* La3ZrSb5 (P63/mcm): r2SCAN+rVV10 G 38 GPa, elastic modulus 95 GPa
* ordered Sb$_2$Se$_{1.5}$S$_{1.5}$ (P2$_1$/m, No. 11): HSE06, with r2SCAN's spin-orbit correction calculated photodiode band gap 1.48 eV
* Ni$_6$GaAs (P4/mmm, No. 123): G₀W₀@r2SCAN hot-electron lifetime at 2 eV (G0W0) 6.3 fs, G0W0 electron inelastic mean free path at 2 eV 5.0 nm, G0W0 electron inelastic mean free path at 5 eV 1.6 nm, G0W0 hole lifetime at 2 eV 2.0 fs, inelastic mean free path (IMFP) of 2 eV holes from G₀W₀ 0.3 nm
* Li$_4$Ca$_3$P$_4$ (Immm, No. 71): Boltzmann equation in r2SCAN off-diagonal fraction κ$_{OD}$/κ$_L$ at 300 K (BTE, r2SCAN) 4.43 %, ratio of largest to smallest principal lattice thermal conductivity at 300 K from the phonon Boltzmann equation at the r²SCAN level 1.80, lattice thermal conductivity along the least conductive direction at 300 K (BTE, r2SCAN) 3.37 W m⁻¹ K⁻¹, mean relative phonon linewidth at 300 K (BTE, r2SCAN) 1.37 %, average lattice thermal conductivity at 300 K (r2SCAN) 4.49 W m⁻¹ K⁻¹
* Lu2O2(O2) (C2/m): DFT (r2SCAN) static dielectric constant ε$_0$ 10.6
* K$_2$CdSnO$_4$ (C2, No. 5): DFT (r2SCAN) ion-clamped dielectric constant 3.30, frequency of the softest optical mode at the Brillouin-zone center 103 cm⁻¹, max. Gamma-point phonon frequency (incl. LO/TO splitting) 688 cm⁻¹, mean infrared-active phonon frequency 140 cm⁻¹
* GaRuO4 (P21/c): r2SCAN with the gap of HSE06, with independent particles optical constant k of the film at 248 nm 1.03, real part of the film's complex refractive index at 248 nm 1.81
* NdGaTe2 (R-3m): r2SCAN+rVV10 cell volume per atom 32.3 Å³/atom
* Sc7Al3 (Immm): DFT (r2SCAN) cell volume per atom 21.6 Å³/atom
* Sc$_8$RuAg$_2$ (11$\bar{1}$) (C2/m, No. 12): DFT (r2SCAN) surface formation energy 1.18 J/m2
* SrRhF$_6$ (P$\bar{1}$, No. 2): DFT (r2SCAN) ΔE$_f$ -2.72 eV per atom
* Zn$_3$InAlO$_6$ (R3m, No. 160): DFT (r2SCAN) cell volume per atom 11.4 Å³/atom
* Rh$_3$Te$_4$ (C2/m, No. 12): r2SCAN+rVV10 G 42 GPa, elastic modulus 109 GPa
* Cu2HgSiTeS3 (Cm): DFT (r2SCAN) cell volume per atom 21.3 Å³/atom
* CuAl$_3$As$_2$Te$_2$ (P$\bar{4}$m2, No. 115): r2SCAN+rVV10 volumetric mass density 4.60 g cm⁻³, signed distance to the hull of all other phases (positive above) 14 meV atom⁻¹, E$_{coh}$ 3.80 eV per atom
* Sr$_2$TeI$_2$ (R$\bar{3}$m, No. 166): HSE06 with spin-orbit coupling E$_{inv}$ (HSE06, negative for inverted bands) 3.93 eV, SOC-included electronic gap at the HSE06 level 3.19 eV, HSE06 topologically non-trivial gap 0.00 eV
* MgP$_4$ (P2$_1$/c, No. 14), temperature: 300, grain: 20, mass of: Mg, mass: 112.4: Boltzmann equation in the hybrid HSE06, with Mg's mass set to 112.4 average lattice thermal conductivity at 300 K from the Boltzmann transport equation (HSE06, mass of one element changed) 4.74 W m⁻¹ K⁻¹, largest eigenvalue of the κ$_l$ tensor at 300 K (Peierls–Boltzmann equation, HSE06, mass of one species rescaled) 5.41 W m⁻¹ K⁻¹, HSE06 Boltzmann-transport lattice thermal conductivity κ$_l$ along the poorest-conducting direction at 300 K after mass substitution on one element 3.80 W m⁻¹ K⁻¹, κ$_L$,max/κ$_L$,min at 300 K (HSE06 phonon BTE, mass of one element altered) 1.42, directionally averaged lattice thermal conductivity of the isotopically pure crystal at 300 K from the Boltzmann transport equation using HSE06, with an altered atomic mass for one element 4.89 W m⁻¹ K⁻¹, mean relative phonon linewidth at 300 K (BTE, HSE06, one element's mass changed) 1.20 %
* TmCuIn$_2$ (I4/mmm, No. 139): DFT (r2SCAN) cell volume per atom 20.7 Å³/atom
* Li$_3$Al$_2$CrO$_6$ (C2/m, No. 12): r2SCAN+U ΔE$_f$ -2.83 eV per atom
* LiSc$_4$Al$_3$ (R$\bar{3}$m, No. 166): DFT (r2SCAN) G 44 GPa, elastic modulus 109 GPa
* KAuSe2 (P4/mbm): DFT (r2SCAN) cell volume per atom 27.9 Å³/atom; vs observed: volume = 27.16 Å³/atom (diffraction)
* I-Cu$_2$WS$_4$: PBEsol, with the gap widened to HSE06's optical dielectric constant ε$_∞$ with the gap opened to match HSE06 5.8, static permittivity ε$_s$ (HSE06-corrected band gap) 6.2
* MgGaAlSe$_4$ (I$\bar{4}$, No. 82): hybrid DFT (HSE06) calculated energy gap 3.27 eV
* HfMoN$_2$ (Pnma, No. 62): hybrid DFT (HSE06) net magnetization 0.00 μB/atom